Simulation summary

ordered Mg$_{0.5}$Zn$_{0.5}$O (Cm)
functional: HSE06@PBE
calculated energy gap: 3.58 eV
measured: Mg0.5Zn0.5O (alloy, P63mc): band gap 4.5 eV (film)

MgCd3ZnTe5 (Cm), +2% biaxial strain in the (001) plane
functional: PBEsol
calculated energy gap: 0.90 eV

BaCaTi2O6 (P4mm)
functional: HSE03
calculated energy gap: 3.31 eV

HfSiO4 (Cmmm)
functional: GW (G₀W₀@LDA)
calculated energy gap: 3.97 eV
measured: HfSiO4 (amorphous): band gap 6.0 eV

gallium telluride, free-standing 2D crystal, on the lattice of GaSe
functional: PBE
calculated energy gap: 0.77 eV

WMoSe4 (P-6m2)
functional: HSE06@PBE
calculated energy gap: 1.32 eV
measured: Mo0.5W0.5Se2 (monolayer, P63/mmc): optical gap 1.57 eV (monolayer, 300 K, photoluminescence)

Sn$_3$Hf$_3$N$_8$ (Imm2)
functional: PBE
calculated energy gap: 1.17 eV

ordered InAs$_{0.5}$Sb$_{0.5}$ (P3m1), +3% uniaxial strain along [0001], other dimensions held
functional: HSE03
calculated energy gap: 0.00 eV
measured: InAs0.5Sb0.5 (alloy, zinc blende, F-43m): band gap 0.11 eV (film, 5 K, magneto-infrared transmission)

YGe2SbTe5 (P3m1), at 2 GPa
functional: HSE06@PBE
calculated energy gap: 0.63 eV

ordered Cd$_{0.5}$Zn$_{0.5}$O (P3m1), +1.5% uniaxial strain along [0001]
functional: PBE
calculated energy gap: 0.00 eV

InSc$_2$BN$_4$ (Cm), -0.75% biaxial strain in the (010) plane
functional: r2SCANh
calculated energy gap: 1.84 eV

AlCu (P$\bar{1}$), -2% uniaxial strain along [001]
functional: LDA
calculated energy gap: 0.00 eV
measured: unstrained AlCu (C2/m): band gap 0 eV (metallic, no gap)

3R-molybdenum disulphide, -1% biaxial strain in the (0001) plane
functional: GW (G₀W₀@PBEsol)
calculated energy gap: 1.16 eV

BiSbS$_3$ (Pnma)
functional: HSE06@PBE
calculated energy gap: 1.63 eV

LiLa$_4$AuO$_8$ (Cmmm), +4.5% uniaxial strain along [001], other dimensions held
functional: PBE
calculated energy gap: 1.71 eV

NbReS$_2$Se$_2$ (P$\bar{6}$m2), -2% uniaxial strain along [1-100]
functional: LDA
calculated energy gap: 0.00 eV

Sc2AlN3 (I4/mmm), -2.4% biaxial strain in the (110) plane
functional: PBE
calculated energy gap: 0.18 eV

cubic perovskite STO, -0.75% biaxial strain in the (001) plane
functional: LDA
calculated energy gap: 1.73 eV
measured: unstrained SrTiO3 (cubic perovskite, Pm-3m): band gap 3.2 eV

bismuth monochloride (C2/m)
functional: PBEsol+D3(BJ)
calculated energy gap: 0.38 eV

vacancy-ordered double perovskite Cs2TeCl6 (Fm-3m)
functional: GW (G₀W₀@PBE)
calculated energy gap: 4.33 eV
measured: optical gap 2.51 eV (powder, optical absorption edge)

Ga$_3$PAs$_2$ (Cc), +1.5% biaxial strain in the (010) plane
functional: PBE0@PBE
calculated energy gap: 2.05 eV

Mg$_2$Cd$_3$SeTe$_4$ (Cm)
functional: PBE0@PBE
calculated energy gap: 2.49 eV

ReAsF (P$\bar{6}$m2), at 1 GPa
functional: r2SCAN+rVV10
calculated energy gap: 0.00 eV

ordered Sn$_{0.25}$Si$_{0.25}$Ge$_{0.5}$ (P3m1), +1.5% biaxial strain in the (0001) plane, other dimensions held
functional: RPBE
calculated energy gap: 0.00 eV